Calculated properties

| compound | symmetry | functional | result | experiment |
|---|---|---|---|---|
| RbTl2NpCl8 | P2/m | r²SCAN+rVV10 | plasma frequency 0.69 eV; rms band velocity at the Fermi level 2.04 ×10⁵ m/s; ρλ 230 ×10⁻¹⁶ Ω m²; smallest intraband plasma frequency 0.28 eV; highest plasma frequency ωp in any direction 1.02 eV; ρ0λ along the best axis 115 ×10⁻¹⁶ Ω m² | - |
| FrCe(SO4)2 | P-3 | r²SCAN+U | m(Ce) 0.95 Bohr magnetons | - |
| TiAu4 | I4/m | r²SCAN | average Bader volume of Ti 10.0 Å3; average Bader volume of Au 18.7 Å3 | - |
| TiNi3Zn2 | P4/mmm | r²SCAN | mean net atomic charge of Ti from Bader analysis 1.25 e; mean net atomic charge of Ni from Bader analysis -0.56 e; mean net atomic charge of Zn from Bader analysis 0.21 e | - |
| Rb8Ga5H15 | Fd-3 | r²SCAN | slope of Eg versus pressure -69.3 meV/GPa; calculated V(dE_g/dV) 0.90 eV; calculated direct-gap volume deformation potential aV 1.06 eV; B 13.0 GPa | - |
| NaTlPuCl6 | P-31c | r²SCAN+rVV10 | size of the spin moment per plutonium atom with spin-orbit interaction included 3.68 Bohr magnetons; net μ_spin (SOC) 3.86 μB per formula unit | - |
| L12-ordered AgAu3 | - | r²SCAN | mean net atomic charge of Ag from Bader analysis 0.30 e; mean net atomic charge of Au from Bader analysis -0.10 e | - |
| CaCuP2O7 | P-1 | r²SCAN | atomic volume 11.7 Å^3/atom | CaCuP2O7 (P21/c): volume = 11.77 Å³/atom (diffraction) |
| ZrNi2Ga2 | P4/nmm | r²SCAN | gallium 4p occupation number per atom 2.5; occupied Ga 4p band centre relative to EF -3.31 eV | - |
| LaFeGe2 | Cmmm | r²SCAN | first-neighbor distance r(Fe–Ge) 2.38 Å; first-neighbor distance r(La–Ge) 3.23 Å | - |
| Sr2Rh9B6 | P6/mmm | r²SCAN | Re εr at 633 nm wavelength -1.6; imaginary relative permittivity (2nk) at 633 nm 17 | - |
| SrSnSb | Cmcm | r²SCAN+rVV10 | imaginary part of the interband dielectric function at 3 eV 16; imaginary part of the interband dielectric function at 5 eV 5.9 | - |
| C6H2ClLi2N9 | P1 | r²SCAN+rVV10 shifted to the HSE06 gap | E_onset (direct absorption, α = 1/μm) 3.85 eV; calculated absorption edge offset above Eg 0.02 eV; E_onset (direct absorption, α = 10/μm) 3.92 eV; α_direct at λ = 589 nm 0.00 per μm; ideal solar cell efficiency η (thickness L = 0.5 μm, direct absorption) 0.2 % | - |
| LaFeNi2 | R-3m | r²SCAN | formation energy per atom -0.17 eV atom⁻¹ | - |
| K2NaAsCl6 | R-3 | HSE06 | calculated smallest direct band-gap energy Eg,dir 4.22 eV; calculated Eg (with SOC) 4.14 eV | - |
| RbNi(CN)2Cl | I4/mmm | r²SCAN | rubidium 4p occupation number per atom 6.0; mean energy of the filled rubidium 4p states measured from the valence band edge -10.51 eV; nickel 3d occupation number per atom 8.4; mean energy of the filled nickel 3d states measured from the valence band edge -2.13 eV; carbon 2p occupation number per atom 2.5; mean energy of the filled carbon 2p states measured from the valence band edge -4.66 eV | - |
| Ho2CuB4O10 | P21/c | r²SCAN | electron mass 20° off the [101] direction 12 m_e; effective mass of electrons along the crystallographic b axis 23 m_e; electron mass 18° off the [10−1] direction 26 m_e | - |
| Rh4Zn3As | P4/mmm | r²SCAN | mean net atomic charge of Rh from Bader analysis -0.42 e; mean net atomic charge of Zn from Bader analysis 0.51 e; mean net atomic charge of As from Bader analysis 0.13 e | - |
| Rb3NaMn2Br8 | P-3m1 | r²SCAN+U+rVV10 | energy above the convex hull 60 meV atom⁻¹; density 3.50 g/cm^3 | - |
| CoCrO4 | I41md | r²SCAN+U | average Bader volume of Co 6.8 Å3; average Bader volume of Cr 6.5 Å3; average Bader volume of O 10.2 Å3 | - |
| CoNi3As2 | Ibam | r²SCAN | arsenic 4p occupation number per atom 3.8; occupied As 4p band centre relative to EF -5.41 eV | - |
| LaPt2GeSi | P4/nmm | r²SCAN | La 5d partial density of states at the Fermi level per eV per La atom 0.70; La 4f partial density of states at the Fermi level per eV per La atom 0.092; Pt 5d partial density of states at the Fermi level per eV per Pt atom 0.34; Ge 4s partial density of states at the Fermi level per eV per Ge atom 0.10; Ge 4p partial density of states at the Fermi level per eV per Ge atom 0.29; Si 3p partial density of states at the Fermi level per eV per Si atom 0.49 | - |
| UCoGa | P-62m | r²SCAN | Ga-site Vzz -3.83 ×10²¹ V/m²; EFG asymmetry parameter η at the Ga site 0.26; magnitude of CQ(Ga) 15.8 MHz; frequency of the uppermost Ga NQR line 8.00 MHz | - |
| ZnCoGe2O6 | P-1 | r²SCAN+U | energy above the convex hull 38 meV atom⁻¹; density 5.43 g/cm^3 | - |
| Na2SrBr2Cl2 | C2/m | r²SCAN+rVV10 | Cl-site Vzz -3.30 ×10²¹ V/m²; EFG asymmetry parameter η at the Cl site 0.11; magnitude of CQ(Cl) 6.53 MHz; frequency of the uppermost Cl NQR line 3.27 MHz | - |
| Sr2CaSnSe4 | P2/m | r²SCAN+rVV10 | hole effective mass at 12° from the c* axis 0.43 m_e; mh* along b 0.90 m_e; hole effective mass at 12° from the a axis 1.8 m_e | - |
| LiCd4Ge5O14(OH) | P-1 | r²SCAN | electron effective mass at 17° from the normal to the ac plane 0.31 m_e; me* at 13° from a 0.33 m_e; me* at 11° from c 0.34 m_e | - |
| La3RuBr3 | I4132 | r²SCAN+rVV10 | formation energy per atom -1.52 eV atom⁻¹ | - |
| ZrAgZn14 | Amm2 | r²SCAN | average Bader volume of Zr 14.9 Å3; average Bader volume of Ag 18.5 Å3; average Bader volume of Zn 15.1 Å3 | - |
| Sr3CoNbO7 | P1 | r²SCAN+U | first-neighbor distance r(Co–O) 1.87 Å; first-neighbor distance r(Nb–O) 1.89 Å; first-neighbor distance r(Sr–O) 2.32 Å | - |
| Ru3RhAl4 | P4/mmm | r²SCAN | mean net atomic charge of Ru from Bader analysis -2.13 e; mean net atomic charge of Rh from Bader analysis -1.92 e; mean net atomic charge of Al from Bader analysis 2.07 e | - |
| B19 AuCd | Pmma | r²SCAN | dip position in the reflection spectrum 690 nm; R_min at the reflectivity dip 78 % | - |